Q: What does DFT-HSE06 give for breithauptite (nickel antimonide)?
A: The lowest optical phonon frequency at Γ (imaginary shown as negative) is 136.4 cm^-1.

Q: What does PET-MAD-S 1.6 (machine-learned potential) give for InPbSb (indium lead antimonide) [#186]?
A: The formation energy is -0.04 eV per atom.

Task: estimate the SevenNet-0 (machine-learned potential) result for ordered MnS₀.₈Se₀.₂ [#8] (at the lattice parameters of Cd₅S₄Se).
Answer: lowest optical phonon frequency at Γ (imaginary shown as negative) 70.15 cm^-1

Task: estimate the MACE-MPA-0 (machine-learned potential) result for the Ti-V-Rh compound Ti₂VRh₉ [#164].
Answer: formation energy -0.54 eV per atom

Task: estimate the DFT-PBEsol result for MoAs (molybdenum monoarsenide) [#129] (remark: without LO-TO splitting).
Answer: highest Γ-point phonon frequency 263 cm^-1

Task: estimate the optB88-vdW result for TiP₂O₆F₂ [#164] (remark: doubtful).
Answer: reciprocal of the direction-averaged inverse hole effective mass 1.992 m0

Q: What does r2SCAN+SOC give for Ti₆GaAs₂ (titanium gallium arsenide) [#189]?
A: The calculated bandgap energy is 0.00 eV.

Q: What does DFT-PBEsol give for ordered In₀.₂₅Ga₀.₅Al₀.₂₅Sb₀.₇₅As₀.₂₅ [#38]?
A: The bulk modulus K is 52 GPa.

Q: What does DFT-HSE06 give for GeSn2Te2Se [C2]?
A: The calculated direct band gap is 0.334 eV.

Task: estimate the DFT-r2SCAN result for ordered ZnSe₀.₈Te₀.₂ [#160].
Answer: reciprocal of the direction-averaged inverse hole effective mass 0.313 m0

Q: What does MACE-MPA-0+D3(BJ) (machine-learned potential) give for LiAgNb2O6 [R3]?
A: The volume is 11.8 Å3/atom.

Task: estimate the DFT-HSE06 result for LaRuAsO [#129] (remark: doubtful: it includes the strain energy of another functional's geometry).
Answer: formation energy -2.06 eV per atom

Task: estimate the HISS result for SbRh₃ [#221] (under biaxial strain of -1.2% in the (001) plane).
Answer: volume 14.5 Å3/atom

Task: estimate the r2SCAN-L result for the Mo-Rh compound MoRh₂ [#71].
Answer: DOS within ~0.2 eV of E_F 1.111 states/eV per atom and mean magnitude of the group velocity on the Fermi surface 3.764 10⁵ m/s

Task: estimate the PBEsol+D3(BJ) result for moganite (silicon dioxide) (under biaxial strain of +3% in the (100) plane).
Answer: volume 11.9 Å3/atom
Measurements on unstrained SiO2 (C2/c) find a volume of 12.67 Å³/atom (298 K, diffraction).

Task: estimate the DFT-r2SCAN result for AlB₂P₂As [#119] (under biaxial strain of +1.5% in the (100) plane).
Answer: energy relative to the unstrained structure 6.420 meV per atom and average in-plane stress (σ_xx + σ_yy)/2 (tensile > 0) 4.514 GPa

Q: What does DFT-r2SCAN give for Cs5K3S2Se2 [Cm] (+2.4% uniaxial strain along [100])?
A: The lattice constant a is 19.34 angstrom, the lattice constant b is 5.649 angstrom, the lattice constant c is 9.791 angstrom, the density is 3.167 g cm⁻³, the average nearest-neighbor distance is 3.431 angstrom and the d_min(S–first shell) is 3.313 angstrom.

Q: What does PET-OMAD-S (machine-learned potential) give for TaNiSi₄ (tantalum nickel silicide) [#166]?
A: The volume is 14.6 Å3/atom.

Q: What does DFT-PBEsol give for the Ti-Cu-Al compound Ti₂CuAl₂ [#107]?
A: The DOS within ~0.4 eV of E_F is 0.708 states/eV per atom and the Γ-point frequency of the computational cell's topmost phonon branch is 343.5 cm^-1.

Task: estimate the DFT (LDA) result for ordered ZnGe₀.₅Si₀.₅As₂ [#82].
Answer: formation energy -0.16 eV per atom

Task: estimate the DFT-r2SCAN result for the Rh-Pt-Ga compound RhPt₂Ga₂ [#164].
Answer: formation energy -0.60 eV per atom

Task: estimate the sX-LDA result for ScInN2 [P-4m2].
Answer: calculated direct band gap 2.464 eV

Q: What does AM05 give for LaCuZnGe₂ (lanthanum copper zinc germanide) [#119]?
A: The calculated bandgap energy is 0.00 eV.

Q: What does DFT-PBEsol give for HfTa₂W₃C₆ (hafnium tantalum tungsten carbide) [#123] (at the lattice parameters of HfTa₂Nb₃C₆)?
A: The DOS within ~0.4 eV of E_F is 0.405 states/eV per atom.

Task: estimate the DFT (LDA) result for ZrPt₂S₂Te₄ [#156] (under biaxial strain of +1.5% in the (0001) plane).
Answer: calculated bandgap energy 0.00 eV

Task: estimate the PET-OMAD-S (machine-learned potential) result for ordered Mg₀.₄Hg₀.₂Zn₀.₄Te [#160].
Answer: isotropic shear modulus μ (Hill approximation) 13.87 GPa, Hill-averaged Young's modulus 37.32 GPa, elastic constant C11 61.86 GPa, elastic constant C12 30.58 GPa, elastic constant C13 26.68 GPa and elastic constant C33 71.15 GPa

Task: estimate the DFT-PBEsol result for Cu₂HgPbS₄ (copper mercury lead sulfide) [#121].
Answer: lowest optical phonon frequency at Γ (imaginary shown as negative) 47.51 cm^-1

Q: What does revTPSS give for K₂ScRuO₆ (potassium scandium ruthenium oxide) [#38] (at the lattice parameters of K₂TiRuO₆)?
A: The magnetization M is 0.13 Bohr magnetons per atom.

Q: What does DFT (LDA) give for Rb2CaCl2I2 [I4/mmm]?
A: The average electron effective mass is 0.33 m0.

Q: What does DFT-PBEsol give for Ga4AlP4Sb [Imm2] (-3% biaxial strain in the (001) plane)?
A: The volume is 20.9 Å3/atom.

Task: estimate the SevenNet-l3i5 (machine-learned potential) result for the Sc-Ag-Cd compound ScAgCd₂ [#225].
Answer: lowest optical phonon frequency at Γ (imaginary shown as negative) 88.34 cm^-1

Q: What does DD-RSH-CAM give for LaLuSe2F2 [Amm2]?
A: The calculated bandgap energy is 4.16 eV.